PtNiSi2 (Pmn21, No. 31), +1.5% uniaxial strain along [010]
functional: RPBE
theoretical band gap E_g: 0.00 eV

Pb2GaSbO6 (P4/mmm, No. 123)
functional: PET-MAD-S 1.6 (machine-learned potential)
volume: 12.6 Å³ per atom

InAlO3 (C2/m)
functional: r2SCAN meta-GGA
remark: doubtful
hole effective mass m_h* harmonically averaged over directions: 1.031 m_0

LiV2OF7 (Cm, No. 8)
functional: r2SCAN meta-GGA
theoretical lowest unoccupied minus highest occupied band energy on the Brillouin-zone sampling grid (can exceed the band gap, 0 if smaller than 0.1 eV): 0.83 eV

MnFeAl2 (P4/mmm, No. 123), -1.5% uniaxial strain along [100], other dimensions held
functional: DFT (PBEsol)
net magnetic moment μ: 0.62 μ_B/atom
observed: unstrained MnFeAl2 (alloy, Pm-3m): saturation moment per atom = 0.44 μB (2 K, SQUID)

MoSTe (R3m, No. 160), +3.6% biaxial strain in the (0001) plane, other dimensions held
functional: PET-OMat-S+D3(BJ) (machine-learned potential)
strain energy: 36.30 meV per atom
mean biaxial stress (tension positive): 7.474 GPa

PtSnWS6 (P3m1)
functional: rev-vdW-DF2
E_f: -0.49 eV per atom

Cu2TiWO6 (R3, No. 146)
functional: LDA+U
conduction-band effective mass: 0.97 m_0

SrLaFe2O6 (P4/mmm, No. 123), +2% uniaxial strain along [001], other dimensions held
functional: DFT (PBEsol)
density of states within about 0.2 eV of the Fermi energy: 0.312 states/eV per atom
spin polarization around the Fermi energy: -45.06 %
maximum spin magnetic moment on a single atom: 2.707 Bohr magnetons
strain energy: 3.853 meV per atom
uniaxial stress σ (positive in tension): 5.855 GPa

Y3TlP4 (Pm-3m, No. 221)
functional: DFT-LDA
remark: without LO-TO splitting
maximum zone-center phonon frequency (no LO-TO splitting): 291 cm-1

L10 AuCu (P4/mmm, No. 123), -0.5% biaxial strain in the (001) plane
functional: PET-OMat-S (machine-learned potential)
strain energy: 0.103 meV per atom
mean biaxial stress (tension positive): -0.230 GPa

In2S3 (R-3c), +1.6% biaxial strain in the (0001) plane
functional: MACE-MPA-0 (machine-learned potential)
strain energy: 4.932 meV per atom
mean biaxial stress (tension positive): 2.134 GPa

KLaTi2O6 (P4/mmm, No. 123), -1.6% biaxial strain in the (001) plane
functional: DFT (PBE)
strain energy: 6.521 meV per atom
mean biaxial stress (tension positive): -5.217 GPa

NbWO4 (Cmmm), +2% biaxial strain in the (001) plane
functional: DFT (PBE)
density of states within about 0.2 eV of the Fermi energy: 0.514 states/eV per atom
strain energy: 14.81 meV per atom
mean biaxial stress (tension positive): 10.01 GPa

MoS2, sheet, +1% uniaxial strain along a shortest lattice vector
functional: REBO (force field)
minimum optical phonon frequency ω_min at the Γ point (imaginary modes negative): 282.1 cm-1

TiMo4Cr3N8 (P3m1, No. 156), -1.5% biaxial strain in the (0001) plane
functional: MACE-MPA-0 (machine-learned potential)
strain energy: 8.979 meV per atom
mean biaxial stress (tension positive): -10.54 GPa

Cr3NiP4O16 (Pm, No. 6)
functional: PBE+U
E_f: -2.42 eV per atom

MnB2 (P6/mmm)
functional: r²SCAN+rVV10
volume: 7.9 Å³ per atom
observed: volume = 7.92 Å³/atom (diffraction)

Tl2LiSbI6 (Fm-3m, No. 225)
functional: r2SCAN meta-GGA
crystallographic density D_x: 5.286 g/cm3
mean nearest-neighbour (NN) spacing: 3.164 Å
lattice parameter along the a axis: 11.77 Å
mean distance d_avg of the 12 nearest atoms from the Tl site: 4.163 Å

NbSiC2 (P63mc, No. 186)
functional: DFT-LDA
volume: 11.9 Å³ per atom

ordered ZnS0.5Se0.5 (P3m1, No. 156)
functional: SevenNet-l3i5 (machine-learned potential)
E_f: -0.75 eV per atom

alpha-mercury(II) iodide, +1.2% biaxial strain in the (001) plane
functional: PET-OMAD-S+D3(BJ) (machine-learned potential)
strain energy: 0.562 meV per atom
mean biaxial stress (tension positive): 0.192 GPa

ordered W0.6Mo0.4Si2 (Fmmm, No. 69), +4.5% uniaxial strain along [100]
functional: DFT (PBEsol)
lattice parameter along the a axis: 4.729 Å
cell parameter along the b axis: 7.774 Å
lattice parameter c: 22.52 Å
crystallographic density D_x: 8.218 g/cm3
mean nearest-neighbour (NN) spacing: 2.573 Å
shortest Mo nearest-neighbour distance: 2.583 Å

Y2Ge2O5 (P-3m1), on the lattice of Sc2Ge2O5
functional: r2SCAN meta-GGA
theoretical direct band gap: 1.182 eV

SnNiBr4, isolated sheet
functional: vdW-DF-cx
net magnetic moment μ: 0.33 μ_B/atom

Ru2CoSn (Fm-3m, No. 225)
functional: MACE-MPA-0 (machine-learned potential)
E_f: 0.12 eV per atom

VMnB (Fmmm, No. 69), on the lattice of NbMnB
functional: r2SCAN meta-GGA
theoretical band gap E_g: 0.00 eV

Au2WS4 (P-42m, No. 111), -1.5% uniaxial strain along [110]
functional: r2SCAN meta-GGA
theoretical direct band gap: 1.022 eV

MgCd2GeO4 (Amm2, No. 38)
functional: DFT (PBE)
volume: 14.4 Å³ per atom

PtNi7 (C2/m, No. 12)
functional: DFT-LDA
net magnetic moment μ: 0.57 μ_B/atom

ordered GaP0.5As0.5 (P3m1, No. 156)
functional: r²SCAN+D4
minimum optical phonon frequency ω_min at the Γ point (imaginary modes negative): 55.17 cm-1

spinel CdY2Se4 (Fd-3m)
functional: DFT (PBEsol)
volume: 28.0 Å³ per atom